WC predicts that intermetallic TiZrCu (I4mm, tetragonal) (remark: doubtful: it includes the strain energy of another functional's geometry) has a formation enthalpy of -0.13 eV atom⁻¹. LDA gives niobium oxide (Nb2O5) (Pmmn, orthorhombic) (remark: doubtful: it includes the strain energy of another functional's geometry) a formation enthalpy of -3.03 eV atom⁻¹. As measured, Nb2O5 (phase not stated) has a formation enthalpy of -454 kcal/mol (298 K). r2SCAN gives TaWMoAs3 (Amm2) a formation enthalpy of -0.26 eV atom⁻¹. PBE+U gives ordered GdGa1.5Al3.5 (P6322, hexagonal) a formation enthalpy of -0.25 eV atom⁻¹. revTPSS gives Ge2InS5Sb (R3m, rhombohedral) (remark: doubtful: it includes the strain energy of another functional's geometry) a formation enthalpy of -0.30 eV atom⁻¹. PET-OMAD-S (machine-learned potential) gives Cd2BeS2Se (Imm2) a formation enthalpy of -0.66 eV atom⁻¹. PET-OMat-S+D3(BJ) (machine-learned potential) predicts that In4SSe2Te (P3m1, trigonal) has a formation enthalpy of -0.44 eV atom⁻¹. PBEsol gives PtNiGeSi (P21) a formation enthalpy of -0.37 eV atom⁻¹. PBE+D3(BJ) predicts that zinc tin oxide (ZnSnO2) (P4mm, tetragonal) has a formation enthalpy of -1.13 eV atom⁻¹. LDA gives ordered Si0.5Sn0.5 (Pmma, orthorhombic) a formation enthalpy of 0.14 eV atom⁻¹. TPSS gives Ca2BiNbO6 (I4/m) (remark: doubtful: it includes the strain energy of another functional's geometry) a formation enthalpy of -2.42 eV atom⁻¹. PW91 predicts that lithium niobium oxide (LiNbO3) (C2/m, monoclinic) has a formation enthalpy of -2.63 eV atom⁻¹. Experimentally, LiNbO3 (R3c) has a formation enthalpy of -1338 kJ/mol. r2SCAN gives Ag2LiScCl6 (Fm-3m) a formation enthalpy of -1.42 eV atom⁻¹. PBEsol gives HfIr2 (Fd-3m) a formation enthalpy of -0.65 eV atom⁻¹. LDA gives ordered Mg0.25Zn0.75O (Pm, monoclinic) (remark: doubtful: it includes the strain energy of another functional's geometry) a formation enthalpy of -1.97 eV atom⁻¹. MACE-MPA-0 (machine-learned potential) predicts that Ti2ZrMoS8 (C2/m) has a formation enthalpy of -1.12 eV atom⁻¹. PBEsol gives GeO7Sc2Si (C2/m, monoclinic) (ordered, space group C2/m, 100% unlike pairs) a formation enthalpy of -2.95 eV atom⁻¹. LDA gives ordered NbS0.25Se1.75 (P3m1, trigonal) (remark: doubtful: it includes the strain energy of another functional's geometry) a formation enthalpy of -0.95 eV atom⁻¹. PET-OMat-S (machine-learned potential) gives platinum nickel phosphide (Pt3Ni3P2) (P-4m2, tetragonal) a formation enthalpy of -0.08 eV atom⁻¹. PBE+D3 gives AsGa3PSb (P3m1, trigonal) a formation enthalpy of -0.28 eV atom⁻¹. PBEsol predicts that rubidium yttrium titanium oxide (RbYTiO4) (I4mm, tetragonal) has a formation enthalpy of -2.92 eV atom⁻¹. PBE predicts that copper tin oxide (CuSn3O4) (P4mm, tetragonal) (remark: doubtful: it includes the strain energy of another functional's geometry) has a formation enthalpy of -0.95 eV atom⁻¹. r2SCAN gives ordered PbS0.5Se0.5 (R-3m, rhombohedral) a formation enthalpy of -0.70 eV atom⁻¹. PBE predicts that LaYO3 (P-3m1) (remark: doubtful: it includes the strain energy of another functional's geometry) has a formation enthalpy of -3.42 eV atom⁻¹. PBE gives potassium lithium tantalum oxide (KLiTa2O6) (R32, rhombohedral) a formation enthalpy of -2.62 eV atom⁻¹. r2SCAN+rVV10 predicts that PdSi3Ti2V2 (Pmmm, orthorhombic) (remark: doubtful: it includes the strain energy of another functional's geometry) has a formation enthalpy of -0.50 eV atom⁻¹. MACE-MPA-0 (machine-learned potential) gives intermetallic TiNiCuLi (P4mm, tetragonal) (remark: doubtful: it relaxed to a cell whose proportions differ from the given one's by over 8%) a formation enthalpy of -0.12 eV atom⁻¹. PET-OMat-S (machine-learned potential) predicts that hafnium titanium tungsten silicide (HfTiW2Si4) (Pmm2, orthorhombic) has a formation enthalpy of -0.25 eV atom⁻¹. WC predicts that intermetallic CoPt (Pm-3m, cubic) has a formation enthalpy of 0.12 eV atom⁻¹. As measured, CoPt (P4/mmm) has a formation enthalpy of -25 kJ/mol (thermochemical compilation). PBE+D3(BJ) gives WReS4 (P-6m2) a formation enthalpy of -0.65 eV atom⁻¹. LDA predicts that cubic BaO3Zr (Pm-3m, cubic) (initial space group P4mm) has a formation enthalpy of -3.68 eV atom⁻¹. Experiment gives it a formation enthalpy of -1779.5 kJ/mol (298 K). PET-OMat-S (machine-learned potential) gives intermetallic RuNi (R-3m, rhombohedral) a formation enthalpy of 0.17 eV atom⁻¹.